Computed values

MACE-MPA-0+D3(BJ) (machine-learned potential) gives MoW2S5Se in Cm an atomic volume of 18 Å³ per atom.
PBE gives Sn2Si9Ge in Fmm2 an atomic volume of 24 Å³ per atom.
PBE predicts that Ga3SbS4 in I4/mmm has an atomic volume of 20 Å³ per atom.
PBEsol gives SnSiGe2 in P31m an atomic volume of 25 Å³ per atom.
PBEsol predicts that Ta2HfGe6 in C222 has an atomic volume of 16 Å³ per atom.
PET-MAD-S 1.6 (machine-learned potential) predicts that GaInPSb in Pmm2 has an atomic volume of 27 Å³ per atom.
PET-OMat-S (machine-learned potential) predicts that hcp yttrium has an atomic volume of 33 Å³ per atom. In experiments on Y (P63/mmc), the volume is 33.18 Å³/atom (diffraction).
PET-OMat-S (machine-learned potential) predicts that CdZnSeTe in R3m has an atomic volume of 30 Å³ per atom.
AM05 gives In2HgTe4 in I-42m an atomic volume of 35 Å³ per atom. When In2HgTe4 (I-4) is measured, the volume is 33.81 Å³/atom (diffraction).
MACE-MPA-0+D3(BJ) (machine-learned potential) predicts that yttrium niobate in I-4m2 has an atomic volume of 15 Å³ per atom. When YNbO4 (C2/c) is measured, the volume is 12.22 Å³/atom (diffraction).
LDA gives KO in P-62m an atomic volume of 16 Å³ per atom. Measurements on KO (Cmce) find a volume of 19.10 Å³/atom (diffraction).
r2SCAN predicts that Al2O3 in R3m has an atomic volume of 9 Å³ per atom. As measured, Al2O3 (R-3c) has a volume of 8.47 Å³/atom (diffraction).